Computed values

Formula & Space group & Case & Theory & Remark & Result & measured \\
\hline
rhombohedral Mg$_{2}$Ni$_{3}$P & R$\bar{3}$m, #166 & - & DFT-r2SCAN & - & formation energy from the elements -0.48 eV per atom & - \\
monoclinic NbSiSeBr$_{7}$ & C2, #5 & - & DFT-HSE06 & - & calculated direct gap E$_{g}$^dir 2.31 eV & - \\
tetragonal KMnBi & P4/nmm, #129 & - & r2SCAN+rVV10 & - & net spin moment 0.00 μB per atom & - \\
tetragonal MnCl$_{2}$ & P4$_{2}$/mnm, #136 & - & r2SCAN+U+rVV10 & - & theoretical density 3.11 g/cm3; energy relative to competing phases 11 meV per atom & MnCl2 (C19, R-3m): density = 2.977 g/cm³ \\
triclinic KSbSe$_{2}$ & P$\bar{1}$, #2 & - & HSEsol & - & formation energy from the elements -0.75 eV per atom & - \\
Ruddlesden–Popper Sr$_{3}$Fe$_{2}$O$_{5}$F$_{2}$ & - & - & r2SCAN+U & - & formation energy from the elements -2.86 eV per atom & - \\
orthorhombic Y$_{3}$Au$_{3}$Ga$_{8}$ & Immm, #71 & - & DFT-r2SCAN & - & atomic volume 18.7 Å^3/atom & - \\
trigonal KNaPbCl$_{6}$ & P$\bar{3}$1c, #163 & - & r2SCAN+rVV10 & - & theoretical density 2.99 g/cm3; energy relative to competing phases 37 meV per atom; cohesive energy 2.95 eV per atom & - \\
tetragonal AlNaKF₅ & P4/mmm, no. 123 & - & r2SCAN+rVV10 & - & theoretical density 2.67 g/cm3; energy relative to competing phases 97 meV per atom; cohesive energy 4.75 eV per atom & - \\
MnV3(OH)12 & P1 & element: V & PBEsol+U+V & - & mean linear-response U 6.08 eV; mean linear-response V (metal–ligand) 0.95 eV; PBEsol+U+V d-orbital weight at the VBM 34 % & - \\
tetragonal CuTiCl$_{6}$ & P$\bar{4}$2$_{1}$m, #113 & - & r2SCAN+U+rVV10 & - & atomic volume 26.9 Å^3/atom & - \\
TlSnSbO6 & P42nm & - & r2SCAN+rVV10 & - & calculated direct gap E$_{g}$^dir 0.76 eV & - \\
monoclinic Li$_{6}$NiN$_{3}$ & Cm, #8 & - & DFT-r2SCAN & - & atomic volume 9.4 Å^3/atom & - \\
tetragonal KCoO$_{2}$ & P4/nmm, #129 & - & DFT-r2SCAN & - & maximum local magnetic moment 2.59 μ_B; μ_0M_s 0.00 T; lowest energy among non-FM spin configurations, referenced to FM -166 meV per magnetic atom & - \\
monoclinic P$_{4}$ON$_{6}$ & C2, #5 & - & r2SCAN+rVV10 & - & net spin moment 0.00 μB per atom & - \\
AgIO4 & I41/a & - & DFT-r2SCAN & - & atomic volume 14.2 Å^3/atom & volume = 14.51 Å³/atom (diffraction) \\
rhombohedral Ni$_{2}$TiTcO$_{6}$ & R$\bar{3}$, #148 & transition: Néel & PBE linear response & - & paramagnetic Curie temperature θ$_{p}$ from linear-response theory -709 K & - \\
tetragonal BaGa$_{4}$ & I4/mmm, #139 & - & the RPA on formation and cohesion (on PBEsol's orbitals) & - & ΔE$_{f}$^RPA -0.49 eV per atom; cohesive energy E$_{coh}$ from ACFDT-RPA 2.97 eV per atom & - \\
MnV2O6 & P42/mnm & - & r2SCAN+U & - & theoretical density 4.83 g/cm3; energy relative to competing phases 62 meV per atom & - \\
tetragonal Sr$_{3}$Mn$_{2}$O$_{7}$ & I4/mmm, #139 & - & DFT-r2SCAN & - & formation energy from the elements -2.71 eV per atom & - \\
tetragonal Co₂CeB₂C & I4/mmm, no. 139 & - & DFT-r2SCAN & - & theoretical density 7.45 g/cm3; energy relative to competing phases 6 meV per atom; cohesive energy 5.98 eV per atom; DOS at E$_{F}$ 0.31 per eV per atom & - \\
hexagonal Gd$_{2}$O$_{2}$S & P$\bar{3}$m1, #164 & - & DFT-PBE & - & maximum local magnetic moment 6.79 μ_B; μ_0M_s 0.00 T; lowest energy among non-FM spin configurations, referenced to FM -8 meV per magnetic atom & ordered moment = 6.78 μB (powder, for Gd, 1.8 K, magnetisation plateau above 12 T) \\
tetragonal Eu$_{2}$MgH$_{2}$O$_{2}$ & I4/mmm, #139 & - & r2SCAN+U, with Eu²⁺ and U = 5 eV & - & r2SCAN+U energy of the lowest unoccupied 4f state 11.6 eV; top of the occupied 4f states (r2SCAN+U) 1.2 eV & - \\
orthorhombic NiCr$_{2}$O$_{4}$ & Imma, #74 & - & r2SCAN+U & the magnetic order is undecided & net spin moment 0.14 μB per atom & NiCr2O4 (phase not stated): saturation moment per atom = 0.043 μB (4.2 K, at 7400 Oe, saturation magnetisation) \\